Computed values

Within HSE, ordered Hg<sub>0.5</sub>Zn<sub>0.5</sub>Se [P-4m2] (at 4.5 GPa) is found to have a calculated smallest direct gap of 1.077 eV.
Ga<sub>2</sub>Al<sub>2</sub>BP<sub>5</sub> [R3m] (+1.5% biaxial strain in the (10-10) plane, other dimensions held) was studied in HSE, where its calculated smallest direct gap equals 1.538 eV.
RaAs2O6 [P-31m] was studied in LDA, where its calculated smallest direct gap equals 3.633 eV.
Lu<sub>2</sub>Tl<sub>2</sub>SSe<sub>3</sub> [P3m1] was studied in vdW-DF, where its calculated smallest direct gap equals 2.365 eV.
2H-MoTe2 [P63/mmc] (at 1 GPa) was studied in HSE, where its calculated smallest direct gap equals 1.440 eV. When MoTe2 (P63/mmc) is measured, the smallest direct gap is 1.06 eV (roughly, as the A exciton's energy, at an unstated temperature, by spectroscopic ellipsometry, on exfoliated multilayer flakes).
CdTlAs<sub>3</sub>O<sub>6</sub> [R3] was studied in HSE03, where its calculated smallest direct gap equals 3.825 eV.
Within r²SCAN+D3(BJ)-ATM+SOC, Cu<sub>2</sub>SnCl<sub>6</sub> [R3] (-3% biaxial strain in the (0001) plane) is found to have a calculated smallest direct gap of 0.971 eV.
Within HSE, MgZn<sub>4</sub>Se<sub>3</sub>Te<sub>2</sub> [Cm] (+1% biaxial strain in the (001) plane) is found to have a calculated smallest direct gap of 2.201 eV.
WO3 [P-421m] was studied in B3LYP, where its calculated smallest direct gap equals 2.881 eV. In the lab, WO3 (P21/c) shows a smallest direct gap of 3.5 eV (direct optical gap, photoelectrochemical).
RbAg2CuS2 [I4/mmm] (on the lattice of RbNa2CuS2) was studied in optB88-vdW, where its calculated smallest direct gap equals 0.801 eV.
Within evGW0@r²SCAN, β-Ge3N4 [P63/m] (-3% biaxial strain in the (10-10) plane) is found to have a calculated smallest direct gap of 4.429 eV.
CsAcSe<sub>2</sub> [P6<sub>3</sub>/mmc] (+0.8% biaxial strain in the (11-20) plane) was studied in GGA-PBEsol, where its calculated smallest direct gap equals 2.437 eV.
Within HSE, Al2 As2 Ga1 In1 Sb2 [No. 8] (+2.4% uniaxial strain along [010]) is found to have a calculated smallest direct gap of 0.955 eV, an energy relative to the unstrained cell of 4.220 meV/atom and a uniaxial stress, positive in tension of 2.046 GPa.
Within HISS+SOC, Pb3Sn2S2Se3 [R3m] (-0.5% biaxial strain in the (11-20) plane) is found to have a calculated smallest direct gap of 0.543 eV, an energy relative to the unstrained cell of 0.245 meV/atom and a mean in-plane stress, positive in tension of -0.304 GPa.
Within HSE06+D3(BJ), rhombohedral ZnIn2S4 [R3m] is found to have a calculated smallest direct gap of 1.181 eV. Experiment gives it a band gap of 2.86 eV (300 K, direct, allowed, optical).
Within r²SCAN+D3(BJ)-ATM, ordered Sr<sub>0.5</sub>Ca<sub>0.5</sub>O [I4<sub>1</sub>/amd] (-3% uniaxial strain along [110]) is found to have a calculated smallest direct gap of 3.899 eV.
AlBN2 [P3m1] (-1% biaxial strain in the (0001) plane) was studied in HSE, where its calculated smallest direct gap equals 6.696 eV.
NaMgBN<sub>2</sub> [I-4m2] was studied in ωB97X, where its calculated smallest direct gap equals 8.545 eV.
Ba2MgCdZn2Se6 [C2/m] was studied in GGA-PBEsol, where its calculated smallest direct gap equals 1.878 eV.
CuAl<sub>2</sub>AsS<sub>2</sub> [I-4m2] was studied in HSE, where its calculated smallest direct gap equals 2.025 eV.
CaZn<sub>3</sub>Te<sub>4</sub> [Pm] was studied in HSEsol+SOC, where its calculated smallest direct gap equals 1.561 eV.
Within evGW0@r²SCAN, CaHN [Pnma] is found to have a calculated smallest direct gap of 4.261 eV.
Within r²SCAN, Zr<sub>2</sub>N<sub>2</sub>Se [P-3m1] is found to have a calculated smallest direct gap of 1.859 eV.
half-Heusler TiCoSb [F-43m] (-3% uniaxial strain along [110], other dimensions held) was studied in HSE, where its calculated smallest direct gap equals 2.387 eV.